Calculated properties

crystal & space group & system & method & remark & result & measured \\
\hline
TaWMo$_{2}$C$_{4}$ & P3m1 & - & HSE06 hybrid DFT & doubtful: it includes the strain energy of another functional's geometry & E$_{f}$ -0.21 eV/atom & - \\
Bi4As2SeS3 & Cm & - & r2SCAN meta-GGA & - & m$_{h}$* (harmonic average over directions) 0.321 m_e; highest phonon frequency at q = 0 for the cell used in the calculation 285.2 cm-1; mixing energy relative to Bi$_{2}$AsS$_{2}$ and Bi$_{2}$AsSe$_{2}$ in the C2/m structure 4.167 meV atom⁻¹ & - \\
cristobalite-type PNO & I2$_{1}$2$_{1}$2$_{1}$ & - & HSE06 hybrid DFT & - & calculated direct gap E$_{g}$,dir 7.263 eV & - \\
Ti$_{3}$CO$_{8}$ & P1 & - & MS-PBEl & - & m$_{h}$* (harmonic average over directions) 3.405 m_e & - \\
InSiTe3 & P-31m & - & MACE-MPA-0+D3(BJ) (machine-learned potential) & - & lowest optical phonon frequency at Γ (imaginary shown as negative) 33.22 cm-1 & - \\
Cu$_{5}$Sn & P2/m & - & DFT (PBEsol) & doubtful: it relaxed to a cell whose proportions differ from the given one's by over 8% & D(E) averaged from about 0.4 eV below to about 0.4 eV above E$_{F}$ 0.288 states/eV per atom & - \\
MoTaCN & P31m & - & PET-OMat-S (machine-learned potential) & - & bulk modulus 296 GPa & - \\
β-KrF2 & P42/mnm & at 1.5 GPa & BEEF-vdW & without LO-TO splitting & highest optical phonon frequency at Γ 505 cm-1 & - \\
SnTiS$_{2}$Se$_{2}$ & P3m1 & - & r2SCAN+rVV10 & - & V/N 23.0 A^3/atom & - \\
ordered Ge$_{0.75}$Si$_{0.25}$ & Pmma & - & HSE06 hybrid DFT & - & V/N 22.1 A^3/atom & - \\
Sr3CaRh6Zn2 & R3m & - & DFT (PBEsol) & - & D(E) averaged from about 0.4 eV below to about 0.4 eV above E$_{F}$ 0.888 states/eV per atom; G$_{H}$ 38.06 GPa; E$_{VRH}$ 102.1 GPa; highest phonon frequency at q = 0 for the cell used in the calculation 233.8 cm-1; mixing energy relative to Sr$_{2}$Rh$_{3}$Zn and Ca$_{2}$Rh$_{3}$Zn in the R$\bar{3}$m structure 4.515 meV atom⁻¹; isotropic Poisson ratio (VRH) 0.342 & - \\
MgCd$_{2}$S$_{3}$ & P$\bar{3}$m1 & - & r2SCAN meta-GGA & - & lowest optical phonon frequency at Γ (imaginary shown as negative) 78.41 cm-1; lattice thermal conductivity at 300 K, averaged over x, y and z 2.214 W m⁻¹ K⁻¹; phonon thermal conductivity perpendicular to the c-axis at 300 K 2.275 W m⁻¹ K⁻¹; κ$_{L}$,c(300 K) 2.092 W m⁻¹ K⁻¹; average κ$_{L}$ at 300 K (isotopically pure) 2.225 W m⁻¹ K⁻¹ & - \\
La$_{2}$ScAg & P4mm & - & PET-OMat-S (machine-learned potential) & - & single-crystal elastic constant C44 27.21 GPa; isotropic Poisson ratio (VRH) 0.264; polycrystalline longitudinal sound velocity 3.067 km s⁻¹; S-wave velocity of the polycrystalline material 1.738 km s⁻¹; θ$_{D}$ from elastic constants 188.3 K & - \\
Mg$_{2}$ZnO$_{3}$ & Cc & - & DFT (PBEsol) & without LO-TO splitting & highest optical phonon frequency at Γ 540 cm-1 & - \\
CsRbLi4BiSb & Pmm2 & - & sX-LDA & - & calculated band gap 0.60 eV & - \\
RbBa$_{2}$TaO$_{5}$ & Immm & - & r2SCAN meta-GGA & - & distance from barium to the furthest atom in its first coordination sphere 2.751 Å & - \\
AuC$_{2}$N$_{3}$ & Cmcm & - & MS1 & - & electron effective mass m* 0.26 m_e & - \\
Ag$_{3}$Co$_{3}$Se$_{5}$S & Cm & - & MACE-MPA-0+D3(BJ) (machine-learned potential) & - & V/N 18.7 A^3/atom & - \\
K$_{3}$RbSnGeAs$_{4}$ & P1 & - & DFT (PBEsol) & doubtful & static ε$_{r}$ 12.8 & - \\
Pd$_{2}$AgZn & Fm$\bar{3}$m & at 8 GPa & DFT (PBEsol) & without LO-TO splitting & highest optical phonon frequency at Γ 225 cm-1 & - \\
GaAs & P4$_{2}$/mnm & +3.6% biaxial strain in the (001) plane & r2SCAN meta-GGA & - & V/N 25.4 A^3/atom & unstrained GaAs (F-43m): volume 22.59 Å³/atom (diffraction) \\
ZrSn$_{2}$ & Cmcm & - & SOGGA & - & E$_{f}$ -0.57 eV/atom & - \\
ordered Ir$_{3}$Si$_{0.5}$Ge$_{0.5}$ & I$\bar{4}$2m & - & DFT-LDA & - & V/N 13.8 A^3/atom & - \\
ordered Sn$_{0.5}$Ge$_{0.3}$Si$_{0.2}$ & R3m & - & r2SCAN meta-GGA & - & D(E) averaged from about 0.2 eV below to about 0.2 eV above E$_{F}$ 0.097 states/eV per atom & - \\
ordered Mg$_{0.25}$Zn$_{0.75}$Te & Pm & - & r2SCAN meta-GGA & - & E$_{f}$ -0.67 eV/atom & - \\
AgHg$_{2}$GaS$_{4}$ & I$\bar{4}$2m & - & HSE06 hybrid DFT & - & m$_{h}$* (harmonic average over directions) 0.399 m_e & - \\
BaNiF$_{6}$ & R$\bar{3}$m & +2% uniaxial strain along [1-100] & DFT (PBEsol) & - & V/N 13.5 A^3/atom & - \\
Cs2ScBiTe4 & P2/m & - & DFT (PBEsol) & - & static ε$_{r}$ 19.9 & - \\
TaNb$_{2}$N$_{3}$ & P31m & on the lattice of TaW2N3 & vdW-DF2 & - & D(E) averaged from about 0.4 eV below to about 0.4 eV above E$_{F}$ 0.382 states/eV per atom & - \\
Y$_{3}$Sc$_{3}$RhSi$_{2}$ & P$\bar{6}$2m & - & DFT (PBEsol) & - & lowest optical phonon frequency at Γ (imaginary shown as negative) 69.84 cm-1 & - \\
wurtzite MgSe & - & +2.4% biaxial strain in the (10-10) plane & r2SCAN meta-GGA & - & lowest optical phonon frequency at Γ (imaginary shown as negative) 60.11 cm-1; lattice thermal conductivity at 300 K, averaged over x, y and z 25.12 W m⁻¹ K⁻¹; phonon thermal conductivity perpendicular to the c-axis at 300 K 24.29 W m⁻¹ K⁻¹; κ$_{L}$,c(300 K) 26.77 W m⁻¹ K⁻¹; average κ$_{L}$ at 300 K (isotopically pure) 27.71 W m⁻¹ K⁻¹ & - \\
Tl2PtBr4Cl2 & I4/mmm & - & GW (G0W0 from r2SCAN) & - & calculated band gap 2.93 eV & - \\